Calculated properties

In4GaP4As (I-4m2), at 0.5 GPa
functional: DFT-LDA
volume: 24.1 Å³/atom

CdPtF6 (R-3)
functional: r²SCAN
volume: 13.8 Å³/atom
measured: volume 13.82 Å³/atom (diffraction)